DFT results

* BaCO3 [R3m], +3% uniaxial strain along [0001]: MACE-MPA-0 (machine-learned potential) average volume per atom 16.4 Å3/atom [measured: unstrained BaCO3 (Pnma): volume = 15.23 Å³/atom (diffraction)]